Task: estimate the r2SCAN result for B19 WIr (Pmma, No. 51) (remark: doubtful).
Answer: mean Fermi velocity ⟨vF⟩ 5.769 10⁵ m/s

Q: What does PBEsol give for GaZnInO4 (R3m, No. 160) (on the lattice of GaCdInO4) (remark: doubtful)?
A: The directionally averaged hole effective mass (harmonic mean) is 0.831 m_0.

Q: What does PBE give for Pb2ZrSnO6 (R3m, No. 160)?
A: The ΔHf is -1.96 eV per atom.

Task: estimate the HSE06@PBE result for KLiNb2O6 (R3).
Answer: theoretical energy gap 5.98 eV

Q: What does PET-OMat-S (machine-learned potential) give for GaB2N2As (P3m1, No. 156)?
A: The ΔHf is -0.06 eV per atom.

Q: What does PBEsol give for KAg2PS4 (I-42m) (at 4 GPa) (remark: without LO-TO splitting)?
A: The top zone-centre optical mode is 543 cm^-1.

Task: estimate the PBE result for OsSb2 (Pnnm).
Answer: cell volume per atom 22.0 A^3/atom
Measurements on it find a volume of 20.95 Å³/atom (diffraction).

Task: estimate the vdW-DF-C09 result for KLaZrNbO6 (F-43m, No. 216).
Answer: density of states N(E) averaged over approximately EF ± 0.2 eV 0.248 states/eV per atom